Formula & Space group & Case & measured & Method & Remark & Result \\
\hline
BeMgSn$_2$P$_4$ & I$\bar{4}$2m, #121 & - & - & rVV10 & - & elastic Debye temperature 372.0 K \\
CaZnAuAl & Cmc2$_1$, #36 & - & - & r²SCAN & - & phonon-limited resistivity at 300 K 19.1 μΩ cm \\
InScO$_3$ & P6$_3$/mmc, #194 & - & - & PBEsol & - & elastic constant C33 252.3 GPa; elastic constant C44 63.65 GPa; Poisson's ratio (Hill average) 0.336; longitudinal speed of sound in a polycrystal 6.756 km/s; transverse speed of sound in a polycrystal 3.357 km/s; elastic Debye temperature 479.8 K \\
Ti$_2$RhPtGa$_2$ & P$\bar{6}$m2, #187 & ε$_{biax}$ = +0.8% in the (0001) plane & - & PBEsol & - & density of states within about 0.2 eV of the Fermi level 0.539 states/eV per atom; energy relative to the unstrained cell 1.937 meV/atom; mean in-plane stress, positive in tension 2.765 GPa \\
GaAsSiSe & P3m1, #156 & - & - & PBEsol on HSE06 bands + spin-orbit coupling & - & electron mobility at 300 K (mean over directions) 83.19 cm²/(V s); electron mobility at 300 K (in the basal plane) 88.13 cm²/(V s); electron mobility at 300 K (along c) 73.30 cm²/(V s); hole mobility at 300 K (mean over directions) 240.7 cm²/(V s); hole mobility at 300 K (in the basal plane) 96.16 cm²/(V s); hole mobility at 300 K (along c) 529.8 cm²/(V s) \\
tetracyanoethylene & P2$_1$/c, #14 & - & - & HSEsol & - & theoretical smallest direct gap 3.065 eV \\
MgZnS2 & P3m1 & at 8 GPa & - & B3LYP & - & theoretical band gap 4.40 eV \\
Sn3NO4F3 & R3 & - & - & r2SCAN+rVV10 & - & hole mass (harmonic mean over directions) 5.146 m_e \\
CsPbGaCl6 & P312 & - & - & LDA & - & volume 32.1 Å³/atom \\
Ti$_4$C$_2$GeZn & P$\bar{6}$m2, #187 & - & - & SevenNet-l3i5 (machine-learned potential) & - & lowest optical phonon at the zone centre (negative if imaginary) 76.93 cm⁻¹ \\
Ba$_2$SrIn$_2$As$_3$P & Cm, #8 & - & - & r²SCAN & doubtful & mean electron effective mass 0.31 m_e \\
W3S8O & Cmmm & at 8 GPa & - & MACE-MPA-0 (machine-learned potential) & without LO-TO splitting & highest zone-center phonon frequency 538 cm-1 \\
BeZn4S5 & I-4m2 & +2.4% biaxial strain in the (001) plane, other dimensions held & - & r²SCAN & - & lowest optical phonon at the zone centre (negative if imaginary) 73.05 cm⁻¹; mean electronic relative permittivity 5.321; long-wavelength refractive index (mean over directions) 2.307; birefringence (extraordinary less ordinary index) -0.005 \\
GaAl$_2$B$_2$Sb$_5$ & R3m, #160 & -1.5% uniaxial deformation along [0001], cell otherwise fixed & - & AM05 & - & energy relative to the unstrained cell 2.589 meV/atom; uniaxial stress, positive in tension -2.257 GPa \\
ordered Sc$_2$HfAl$_{0.5}$In$_{0.5}$C & I4/mmm, #139 & - & - & PBEsol & - & density of states within about 0.4 eV of the Fermi level 0.396 states/eV per atom; shear modulus (Hill average) 96.53 GPa; Young's modulus (Hill average) 229.3 GPa; highest zone-centre vibration of the computed cell 580.6 cm⁻¹; energy of mixing from Sc2HfInC and Sc2HfAlC in the P4/mmm structure 0.948 meV/atom; Poisson's ratio (Hill average) 0.188 \\
Zn$_2$CdO$_3$ & Immm, #71 & - & - & r²SCAN & without LO-TO splitting & highest zone-center phonon frequency 473 cm-1 \\
MnAl$_2$ & P4/mmm, #123 & - & - & rSCAN & - & density of states within about 0.2 eV of the Fermi level 0.424 states/eV per atom; mean Fermi velocity 5.184 10⁵ m/s; spin polarisation near the Fermi level -24.38 %; largest spin moment on one atom 2.178 μB \\
strontium indate & Ama2, #40 & - & SrIn2O4 (Pnma): volume = 13.10 Å³/atom (diffraction) & PBEsol & - & volume 17.3 Å³/atom \\
BaMg$_2$AgSi & I4mm, #107 & - & - & SOGGA & - & formation energy -0.29 eV/atom \\
V$_8$Pd & I4/mmm, #139 & at p = 3 GPa & - & SevenNet-l3i5 (machine-learned potential) & - & lowest optical phonon at the zone centre (negative if imaginary) 97.78 cm⁻¹ \\
ordered Rb$_{0.5}$Cs$_{0.25}$K$_{0.25}$AgS & C2/m, #12 & - & - & PBEsol & - & lowest optical phonon at the zone centre (negative if imaginary) 45.33 cm⁻¹ \\
Na2TaBiO6 & R3 & +1.6% biaxial strain in the (10-10) plane, other dimensions held & - & r²SCAN & - & theoretical smallest direct gap 1.779 eV \\
K$_2$ZnGeCl$_6$ & R3, #146 & +3% biaxial (10$\bar{1}$0) strain at constant perpendicular cell length & - & B3LYP & without LO-TO splitting & highest zone-center phonon frequency 330 cm-1 \\
K2Sb2STe2Se & P1 & - & - & r²SCAN & - & hole mass (harmonic mean over directions) 1.112 m_e \\
Sr$_2$AgAuPd$_2$Si$_4$ & C222, #21 & - & - & HSEsol & - & density of states within about 0.2 eV of the Fermi level 0.311 states/eV per atom \\
Ca$_2$Al$_2$In & Immm, #71 & - & - & r²SCAN & - & volume 25.9 Å³/atom \\
InGa$_6$P$_7$ & Imm2, #44 & - & - & HSE06 & - & volume 21.1 Å³/atom \\
Sn$_3$S$_4$Se$_2$ & C2/m, #12 & uniaxially strained by -4.5% along [010] & - & LDA & - & energy relative to the unstrained cell 18.54 meV/atom; uniaxial stress, positive in tension -6.036 GPa \\
HgBe5S3Se3 & P3m1 & - & - & PBEsol & - & lowest optical phonon at the zone centre (negative if imaginary) 28.10 cm⁻¹; mean electronic relative permittivity 6.466; long-wavelength refractive index (mean over directions) 2.543 \\
RuIr$_2$Ag & P3m1, #156 & - & - & MS2 & - & density of states within about 0.2 eV of the Fermi level 1.156 states/eV per atom; mean Fermi velocity 3.394 10⁵ m/s \\
BaSbAs & Amm2, #38 & at p = 1.5 GPa & - & r²SCAN & - & lattice constant a 4.449 Å; lattice constant b 19.45 Å; lattice constant c 4.382 Å; density 5.849 g/cm³; mean distance to the nearest neighbour 2.949 Å; shortest distance from Sb to its first shell of neighbours 2.920 Å \\
ordered CsPbI$_{1.5}$ClBr$_{0.5}$ & Amm2, #38 & - & - & r²SCAN & - & mean electronic relative permittivity 4.392 \\